Computed values

formula	symmetry	case	theory	remark	result	observed
rhombohedral GeTe	-	at 4.5 gigapascals	PBEsol0	doubtful: the k-points may have missed a band edge, or a crossing of bands	calculated E_gap 1.07 eV	GeTe (R3m) at ambient pressure: optical gap 0.5 eV
AlCu	R-3m, no. 166	+0.5% (10-10) biaxial strain	EAM (force field)	-	volume per atom 13.4 Å³ per atom	unstrained AlCu (C2/m): volume 14.03 Å³/atom (diffraction)
Ag₂Te	Cmce, no. 64	-	MACE-MPA-0 (machine-learned potential)	-	ΔE_f -0.05 eV atom⁻¹	Ag2Te (P21/c): formation enthalpy -37.2 kJ/mol (298 K)
4H-GaN	-	relaxed from P63mc	GW (G0W0@PBE)	-	calculated minimum direct band gap 2.042 eV	GaN (wurtzite, P63mc): band gap 3.4 eV (optical)
KTaO₃	Pm-3m, no. 221	-	DFT-PBEsol	-	electron effective mass 0.39 m₀	electron mass 0.8 m_e (perovskite, density-of-states, Seebeck coefficient)
CdZn₂O₃	Cm, no. 8	uniaxially strained by -1.5% along [100]	PBE+D3	-	volume per atom 13.5 Å³ per atom	-
SnFeGe	Ima2, no. 46	spins antiparallel between neighbouring (110) planes	DFT (LDA)	-	density of states within about 0.4 eV of the Fermi energy 0.821 states/eV per atom; max. atomic spin moment m_s 1.440 μB; E − E_FM (reference started ferromagnetic) 120.1 meV per Fe atom	-
ZrSiC₂	P6₃mc, no. 186	uniaxially strained by -1.5% along [0001]	DFT (r2SCAN)	-	lowest optical phonon frequency at Γ (imaginary shown as negative) 26.13 cm-1; relative permittivity ε_r (electronic contribution, averaged over directions) 12.03; long-wavelength index of refraction (isotropic average) 3.468	-
CuAu-ordered AlGaN₂	-	-	PBE0@PBE	-	calculated E_gap 4.82 eV	-
Ba₂ZrSnO₆	P4/mmm, no. 123	-2.4% (110) biaxial strain	DFT-PBEsol	-	elastic strain energy 19.36 meV/atom; average of the two in-plane principal stresses (tension taken as positive) -9.187 GPa	-
W₇Nb	P-4m2, no. 115	uniaxially strained by +0.8% along [100]	PET-OMat-S (machine-learned potential)	-	elastic strain energy 1.537 meV/atom; uniaxial stress (tension positive) 3.536 GPa	-
BaTiO₃	Amm2, no. 38	-1.5% (010) biaxial strain	DFT-PBEsol	-	static dielectric constant 90.0	unstrained BaTiO3 (orthorhombic perovskite, Amm2): static permittivity 800 (213 to 268 K, approximate, below 100 MHz)
Si3H	-	sheet, +1% biaxial strain in its plane	DFT (LDA)	-	z_max − z_min of the atomic positions 9.994 Å; shortest center-to-vertex distance in the H coordination polyhedron 1.507 Å; first-shell H bond distance (max.) 1.507 Å	-
Sr₃ZrSn₂O₉	Cmmm, no. 65	+1% (010) biaxial strain	DFT-PBEsol	-	volume per atom 13.8 Å³ per atom	-
4H-ZnS	P63mc	started as P63mc	DFT-PBEsol	-	crystallographic density D_x 4.210 g/cm³; avg. NN distance r_NN 2.319 Å; a 3.785 Å; unit-cell edge length c 12.39 Å; shortest Zn nearest-neighbor distance 2.318 Å	a = 3.82, c = 12.48 Å (4H); ZnS (β, hexagonal 6mm, P63mc): density 4.1 g/cm³ (single crystal)
Au₂Bi₂SnSb	Pmm2, no. 25	-	DFT-PBE	-	density of states within about 0.4 eV of the Fermi energy 0.368 states/eV per atom	-
Ga₄Al₂P₅Sb	Cm, no. 8	+1.6% biaxial (010) strain at constant perpendicular cell length	HSE06@PBE	-	calculated minimum direct band gap 1.199 eV	-
GeSi2O6	C2	-	mBJ	-	calculated E_gap 6.92 eV	-
3R-WS₂	-	+1.6% uniaxial deformation along [11-20], cell otherwise fixed	HSE06@PBE	-	calculated minimum direct band gap 2.318 eV	unstrained WS2 (3R, R3m): smallest direct gap 2.06 eV (77 K, A exciton transition energy, exciton binding not added)
ZrTiSi₂O₈	P3, no. 143	-	DFT (r2SCAN)	-	volume per atom 19.4 Å³ per atom	-
MnWSb₂	P-3m1, no. 164	at 3 gigapascals	DFT-PBE	doubtful: the k-mesh, or the interpolation on it, may be too coarse	density of states at the Fermi level 0.836 states/eV per atom; ⟨v_F⟩ 2.897 10⁵ m/s; spin polarization around the Fermi energy -40.84 %	-
Mn₂SnMoO₇	Cm, no. 8	-	DFT (LDA)	-	shortest center-to-vertex distance in the Sn coordination polyhedron 1.953 Å; first-shell Sn bond distance (max.) 2.249 Å	-
LiMnC₂O₆	R-3, no. 148	-	PBE+U	-	ΔE_f -1.97 eV atom⁻¹	-
NaCrGe₂O₆ pyroxene	-	-	PBE+U	-	max. atomic spin moment m_s 2.930 μB	-
β-Si₃N₄	-	-	HSE06@PBE	-	calculated E_gap 5.78 eV	Si3N4 (amorphous): band gap 5.0 eV (298 K)
ScInN₂	P3m1, no. 156	-	optB88-vdW	-	incompressibility 132 GPa	-
LaLuB₆C₆	R3m, no. 160	-	PW91	-	calculated E_gap 0.00 eV	-
FeCoNi	P2/m	-0.8% uniaxial strain along [001]	DFT-PBE	-	total magnetic moment per atom 1.63 μB/atom	unstrained Fe0.333Co0.333Ni0.333 (alloy, Fm-3m): saturation moment per atom 1.702 μB (5 K, SQUID magnetometry)
Ba₂TiRuO₆	C2/m, no. 12	in the Ba₂PbRuO₆ lattice	DFT-PBE	-	density of states within about 0.2 eV of the Fermi energy 0.273 states/eV per atom; spin polarization around the Fermi energy -51.03 %; max. atomic spin moment m_s 1.357 μB	-
3C-Ag	-	-	DFT (LDA)	-	volume per atom 16.2 Å³ per atom	volume 16.87 Å³/atom (diffraction)
YScAl₂O₆	I-42m, no. 121	-	PBEsol0	-	calculated minimum direct band gap 5.368 eV	-
ScGaAl₂Sb₄	Cm, no. 8	-	DFT (r2SCAN)	-	volume per atom 31.1 Å³ per atom	-